## CoVSe4 in Cmmm, at 10 GPa
DFT-LDA results
density of electronic states g(E) within roughly 0.2 eV on either side of the Fermi level: 0.679 states/eV per atom

## Fe2GaAs in #4
GGA-PBE results
density of electronic states g(E) within roughly 0.2 eV on either side of the Fermi level: 0.992 states/eV per atom

## PbCdSe2 in #166
DFT-LDA results
remark: doubtful: it includes the strain energy of another functional's geometry
ΔEf: -0.46 eV/atom

## Zr2Ta3C5 in #166, -1.2% biaxial strain in the (0001) plane
MACE-MPA-0 (machine-learned potential) results
cell volume per atom: 11.7 Å³ per atom

## PbSi6C7 in R3m, -0.5% biaxial strain in the (0001) plane
GGA-PBEsol results
relative change in the (0001) interplanar spacing: 0.127 %

## CsAlSTe in Pmm2
MACE-MPA-0 (machine-learned potential) results
cell volume per atom: 36.7 Å³ per atom

## Nb2Si3C5 in #160
GGA-PBEsol results
density of electronic states g(E) within roughly 0.2 eV on either side of the Fermi level: 0.377 states/eV per atom

## ScBN2 in #160, on the lattice of InBN2
GGA-PBE results
mean NN distance: 1.734 Å
⟨dNN⟩ (Sc site, 4-fold coordination): 2.061 Å

## Ni2MnIn in #123
GGA-PBE results
theoretical density: 8.515 g/cm3
mean NN distance: 2.587 Å

## Re2Se3S, sheet
MACE-MPA-0 (machine-learned potential) results
ΔEf: -0.31 eV/atom

## CsRbFCl in P4mm, +1% uniaxial strain along [110]
vdW-DF-cx results
energy relative to the unstrained structure: 0.406 meV atom⁻¹
uniaxial normal stress (compression negative): 0.378 GPa

## CsCuSe2 in Cmcm
GGA-PBEsol results
remark: without LO-TO splitting
highest Γ-point phonon frequency: 307 cm^-1

## Rb2CdHfSe4 in #187
rev-vdW-DF2 results
cell volume per atom: 34.5 Å³ per atom

## CdMgSTe in #160, +2% biaxial strain in the (10-10) plane
GLLB-SC results
calculated band gap Eg: 1.73 eV

## ordered Zn0.5Hg0.5I2 in #115, -2.4% uniaxial strain along [100]
PBE+D3(BJ) results
remark: without LO-TO splitting
highest Γ-point phonon frequency: 200 cm^-1

## 3R-tantalum(IV) selenide in #160, started as R3m (form 1)
DFT-LDA results
density of electronic states g(E) within roughly 0.2 eV on either side of the Fermi level: 0.799 states/eV per atom
average Fermi velocity: 2.743 10⁵ m/s

## KNa3Ga6 in I4mm
DFT-LDA results
cell volume per atom: 22.9 Å³ per atom

## Hf2SnSiO8 in #119, +3% biaxial strain in the (001) plane
GGA-PBE results
relative change in the (001) interplanar spacing: -1.766 %

## Ba3Ti2SnO9 in #38, +2.4% uniaxial strain along [001]
rigid-ion Morse (force field) results
remark: doubtful
energy relative to the unstrained structure: 5.387 meV atom⁻¹
uniaxial normal stress (compression negative): 5.393 GPa

## Hf2Pt2S7Se in #8
HSE06@PBE results
calculated minimum direct energy gap: 1.582 eV

## Zn3Sn5O8 in #99
r2SCAN+D3(BJ) results
cell volume per atom: 16.6 Å³ per atom

## MnO2 in Fd-3m
GGA-PBEsol results
maximum atom-resolved spin moment: 2.812 Bohr magnetons
lab value: MnO2 (P42/mnm): ordered moment = 2.34 μB (for Mn)

## SnZnO2 in #99
GGA-PBE results
remark: doubtful
hole eff. mass (directional harmonic avg.): 1.068 m_e

## α-MoSi2 in I4/mmm, +1.6% uniaxial strain along [110]
GGA-PBEsol results
density of electronic states g(E) within roughly 0.2 eV on either side of the Fermi level: 0.082 states/eV per atom
energy relative to the unstrained structure: 4.670 meV atom⁻¹
uniaxial normal stress (compression negative): 6.886 GPa